The point defect Ta(W) in MoWTe₄ (P6̄m2) (biaxial ε_∥ = -1.6% on (0001), doping level 1/4) was studied in rev-vdW-DF2, where its lattice constant a equals 3.478 Å, its c lattice constant equals 14.27 Å, its average nearest-neighbor distance at the 6-coordinate dopant site equals 2.784 Å and its relative change in volume per atom equals 0.442 %. The point defect As(S) (next to 3 Cd and 1 Hg) in HgCd₂S₂Se (P3m1) (1-in-12 replacement) was studied in GGA-PBE, where its lattice constant a equals 4.278 Å, its c lattice constant equals 21.06 Å, its average nearest-neighbor distance at the 4-coordinate dopant site equals 2.620 Å and its relative change in volume per atom equals 0.669 %. W substituting for Ta (site 1 of 2) in TaNb2N3 (Cm) (25% W) was studied in GGA-PBE, where its lattice constant a equals 10.70 Å, its b-axis lattice constant equals 2.911 Å, its c lattice constant equals 8.715 Å, its average nearest-neighbor distance at the 6-coordinate dopant site equals 2.205 Å and its relative change in volume per atom equals -0.536 %. Within GGA-PBE, L11 PtCo (R3̄m) is found to have a lattice constant a of 2.700 Å, a c lattice constant of 12.93 Å, a crystal density of 15.50 g/cm3, a mean nearest-neighbour distance of 2.660 Å and a minimum nearest-neighbour distance of 2.660 Å. When PtCo (P4/mmm) is measured, the density is 15.5 g/cm³ (equiatomic permanent-magnet alloy). ZrHfN₂ (P4/mmm) (biaxially strained by +1% in the (001) plane) was studied in GGA-PBEsol, where its lattice constant a equals 3.232 Å and its c lattice constant equals 4.516 Å. Within r²SCAN, Zr₃SiO₈ (P4̄3m) is found to have a lattice constant a of 5.031 Å, a crystal density of 5.604 g/cm3, a mean nearest-neighbour distance of 1.904 Å and a mean Zr–neighbor distance (4 nearest neighbors) of 2.069 Å. Zn substituting for Co (4-fold site) in Co5O8 (F-43m) (1 in 10) was studied in GGA-PBEsol, where its lattice constant a equals 7.952 Å, its average nearest-neighbor distance at the 4-coordinate dopant site equals 1.929 Å and its relative change in volume per atom equals 0.919 %. MgSc₃C (Pm3̄m) was studied in GGA-PBEsol, where its lattice constant a equals 4.573 Å, its crystal density equals 2.972 g/cm3, its mean nearest-neighbour distance equals 2.476 Å and its mean Mg–neighbor distance (12 nearest neighbors) equals 3.234 Å. P substituting for O (next to 1 Mg and 3 Zn) in MgZn3O4 (Pmm2) (1 in 16) was studied in GGA-PBE, where its lattice constant a equals 3.330 Å, its b-axis lattice constant equals 6.615 Å, its c lattice constant equals 4.652 Å, its average nearest-neighbor distance at the 4-coordinate dopant site equals 2.321 Å and its relative change in volume per atom equals 3.923 %. Within GGA-PBE, In₂PAs (R3m) is found to have a lattice constant a of 4.291 Å and a c lattice constant of 21.09 Å. NiMnP (P6̄2m) was studied in GGA-PBE, where its lattice constant a equals 5.858 Å and its c lattice constant equals 3.459 Å. The point defect Ag(Cu) in copper (Cu) (1-in-27 replacement) was studied in GGA-PBE, where its lattice constant a equals 3.655 Å, its average nearest-neighbor distance at the 12-coordinate dopant site equals 2.627 Å and its relative change in volume per atom equals 1.919 %. alpha-germanium monosulfide was studied in rVV10, where its lattice constant a equals 10.82 Å, its b-axis lattice constant equals 3.726 Å, its c lattice constant equals 4.413 Å, its crystal density equals 3.908 g/cm3, its mean nearest-neighbour distance equals 2.487 Å and its average interlayer distance d equals 5.412 Å. Measurements on it find a = 10.481, b = 3.646, c = 4.299 Å (diffraction, on the paper's own axes) and a density of 4.24 g/cm³ (single crystal, 298 K). NbZrCN (R3m) was studied in GGA-PBEsol, where its lattice constant a equals 3.184 Å, its c lattice constant equals 15.66 Å, its crystal density equals 7.614 g/cm3, its mean nearest-neighbour distance equals 2.233 Å and its minimum nearest-neighbour distance equals 2.204 Å. NbTaLi₂O₆ (R3) was studied in GGA-PBEsol, where its lattice constant a equals 5.136 Å, its c lattice constant equals 13.79 Å, its crystal density equals 6.065 g/cm3, its mean nearest-neighbour distance equals 1.928 Å and its mean Li–neighbor distance (6 nearest neighbors) equals 2.151 Å. Within GGA-PBE, BiSbAs₂O₁₀ (P1̄) is found to have a lattice constant a of 5.554 Å, a b-axis lattice constant of 5.767 Å and a c lattice constant of 7.404 Å. NbTiO₄ (Cmmm) was studied in DFT-LDA, where its lattice constant a equals 6.555 Å, its b-axis lattice constant equals 6.674 Å and its c lattice constant equals 2.939 Å. Within DFT-LDA, MgCuO2 (I41/amd) is found to have a lattice constant a of 3.999 Å and a c lattice constant of 9.062 Å. beta-copper(I) chloride was studied in GGA-PBEsol, where its lattice constant a equals 3.732 Å, its c lattice constant equals 6.208 Å, its crystal density equals 4.391 g/cm3, its mean nearest-neighbour distance equals 2.283 Å and its minimum nearest-neighbour distance equals 2.283 Å. As measured, it has a = 3.91, c = 6.42 Å (high-temperature form, above 412 C). As measured, CuCl (zincblende, F-43m) has a density of 4.137 g/cm³ (298 K). Cl substituting for N (next to 4 Hf, 1 Nb and 1 Zr) in Hf2ZrNbN4 (Cmmm) (1 in 16) was studied in GGA-PBEsol, where its lattice constant a equals 6.386 Å, its b-axis lattice constant equals 9.059 Å, its c lattice constant equals 3.209 Å, its average nearest-neighbor distance at the 6-coordinate dopant site equals 2.485 Å and its relative change in volume per atom equals 3.021 %. Within GGA-PBEsol, Rb₂N₂O₃S₃ (Pm) is found to have a lattice constant a of 5.498 Å, a b-axis lattice constant of 6.045 Å, a c lattice constant of 6.605 Å, a crystal density of 2.614 g/cm3, a mean nearest-neighbour distance of 1.746 Å and a cell angle beta (conventional cell) of 96.94 °. Within GGA-PBEsol, Pd₂GeSi (Pmn2₁) is found to have a lattice constant a of 3.459 Å, a b-axis lattice constant of 5.703 Å, a c lattice constant of 6.158 Å, a crystal density of 8.573 g/cm3, a mean nearest-neighbour distance of 2.463 Å and a minimum nearest-neighbour distance of 2.424 Å. F substituting for O (2-fold site) in alpha-Sr3P2O8 (R-3m) (3.12% F) was studied in r²SCAN, where its lattice constant a equals 5.386 Å, its c lattice constant equals 20.13 Å, its mean separation between the doped site and its nearest neighbour (NN) equals 2.222 Å and its relative change in volume per atom equals 1.313 %. Within GGA-PBE, the point defect Sb(Si) (site 3 of 4) in Sn₃Si₅Ge₈ (Pmm2) (1-in-10 replacement) is found to have a lattice constant a of 4.178 Å, a b-axis lattice constant of 8.308 Å, a c lattice constant of 11.71 Å, an average nearest-neighbor distance at the 4-coordinate dopant site of 2.699 Å and a relative change in volume per atom of 2.587 %.